aluminum(III) oxide (No. 160), under biaxial strain of +3% in the (0001) plane, other dimensions fixed by BLYP+D3(BJ) -> theoretical direct band gap 3.771 eV; vs lab value: unstrained Al2O3 (α, R-3c): band gap = 8.8 eV (300 K)
lanthanum orthoniobate (No. 13) by HSE06 -> theoretical direct band gap 5.218 eV; vs lab value: LaNbO4 (monoclinic fergusonite, C2/c): band gap = 4.35 eV (powder, UV-vis diffuse reflectance)
AgTaCl6 (No. 148), at 0.5 GPa by LAK -> theoretical direct band gap 2.390 eV
SnPtS2Se2 (C2/m), +0.8% uniaxial strain along [001] by PBE0 -> theoretical direct band gap 2.296 eV
ordered Ge0.25Si0.75 (No. 63), under biaxial strain of -2.25% in the (001) plane, other dimensions fixed by r2SCAN -> theoretical direct band gap 0.522 eV
InSbGeTe4 (No. 160) by SCAN -> theoretical direct band gap 0.740 eV
AgCuAl2O4 (No. 187) by r2SCAN -> theoretical direct band gap 2.260 eV
ordered Mg0.5Zn0.5O (No. 156), uniaxial strain ε = +3% along [0001] by r²SCAN+D3(BJ) -> theoretical direct band gap 2.239 eV; vs lab value: Mg0.5Zn0.5O (alloy, P63mc): band gap = 4.5 eV (film)
ordered MgSn0.75Ge0.25N2 (No. 1) by HSE06 -> theoretical direct band gap 2.676 eV
Cu2CdTiS4 (I-42m), -0.5% uniaxial strain along [100] by r²SCAN50 -> theoretical direct band gap 4.821 eV
Cd2Hg2SSe3 (P3m1) by HSE06 -> theoretical direct band gap 0.575 eV
SnSTe (No. 216) by HISS (remark: doubtful) -> theoretical direct band gap 0.681 eV
Fr2AsOCl4F (No. 107) by r²SCAN+SOC -> theoretical direct band gap 2.331 eV
ordered Cu2CdSi0.5Ge0.5S4 (No. 6) by HSE06 -> theoretical direct band gap 1.995 eV
ordered MgSn0.5Si0.5As2 (No. 82) by PBEsol+D3(BJ) -> theoretical direct band gap 1.169 eV
ZnCd2C3N6 (No. 12), biaxially strained by +1% in the (010) plane by HSE06 -> theoretical direct band gap 3.686 eV
antifluorite dilithium telluride, biaxially strained by -1.5% in the (001) plane by HSE06 -> theoretical direct band gap 4.103 eV, energy relative to the unstrained structure 1.795 meV atom⁻¹, average in-plane stress (tensile positive) -0.858 GPa
ordered Hg0.25Zn0.75S0.5Se0.5 (No. 6) by SOGGA -> theoretical direct band gap 0.807 eV
BeCuGaS3 (No. 8) by HSE06 -> theoretical direct band gap 2.603 eV
TlHHfF6 (P1) by r2SCAN -> theoretical direct band gap 6.244 eV
ordered GaP0.75Sb0.25 (No. 121), in the In4P3Sb lattice by HSE06 -> theoretical direct band gap 0.188 eV
ordered In0.4Ga0.2Al0.4Sb (No. 119) by LDA -> theoretical direct band gap 0.389 eV
GeSi2 (P-3m1), +1% biaxial strain in the (0001) plane by GW (G₀W₀@HSE06) -> theoretical direct band gap 1.902 eV
ordered AlP0.4As0.2Sb0.4 (No. 160), biaxially strained by -1% in the (0001) plane by MGGAC -> theoretical direct band gap 1.649 eV
ordered Sn0.25Ge0.75S2 (No. 81), in the SnGe3Se8 lattice by vdW-DF -> theoretical direct band gap 2.323 eV
HfSeH2 (No. 160), biaxially strained by -2.25% in the (0001) plane by DD-r²SCANH -> theoretical direct band gap 1.279 eV
AuBGeO4 (No. 82) by HLE17 -> theoretical direct band gap 2.160 eV
Mg3Cd3Se2Te4 (No. 156) by GW (G₀W₀@r²SCAN) -> theoretical direct band gap 2.050 eV
ordered Sc0.5In0.5N (No. 160), under biaxial strain of -1.5% in the (0001) plane, other dimensions fixed by LMBJ -> theoretical direct band gap 2.481 eV
KY2NbO6 (No. 12) by WC -> theoretical direct band gap 3.826 eV
ordered K0.5Rb0.5AgO2 (No. 38) by r²SCAN0 -> theoretical direct band gap 4.029 eV
Ba2ScO3F (No. 129), uniaxial strain ε = -0.8% along [001] by r2SCAN -> theoretical direct band gap 4.218 eV